Q: What does r²SCAN give for ZnMoS4 (I-4)?
A: The K0 is 16 GPa.

Task: estimate the r²SCAN+rVV10 result for monoclinic CuGeIn2O6 (P2_1/c, monoclinic).
Answer: density 7.11 g/cm3, signed distance to the hull of all other phases (positive above) 44 meV/atom and crystal binding energy relative to isolated atoms 4.71 eV atom⁻¹

Task: estimate the PBEsol+DMFT at 600 K with a fixed double counting result for orthorhombic C5Co5GeLa6 (Pmmm, orthorhombic).
Answer: magnetic-ion contribution to the states at the poorer edge of the DMFT gap (0 if there is no gap or a wide band sets it) 0.00 %

Task: estimate the r²SCAN+rVV10 result for ThCr2Si2-type BaCu2S2.
Answer: volume 18.8 Å³ per atom
In experiments on BaCu2S2 (Pnma), the volume is 19.51 Å³/atom (diffraction).

Task: estimate the r²SCAN result for tetragonal GeIr6 (I4/mmm, tetragonal).
Answer: volume 15.2 Å³ per atom

Task: estimate the r²SCAN+U result for monoclinic NiO5RhSc (P2_1/c, monoclinic).
Answer: formation energy per atom -1.88 eV atom⁻¹

Task: estimate the r²SCAN+rVV10 result for rhombohedral CSn (R-3, rhombohedral).
Answer: total magnetic moment per atom 0.00 μB/atom

Task: estimate the the learned potential PET-MAD, at its own relaxed structure and not DFT's result for AgPt3O4 (Cmmm).
Answer: volume after relaxation with a machine learning potential 12.53 Å³ per atom, formation energy from a machine learning potential at its own optimized geometries -0.454 eV atom⁻¹ and MLIP energy above competing phases (MLIP-relaxed structures) 50 meV/atom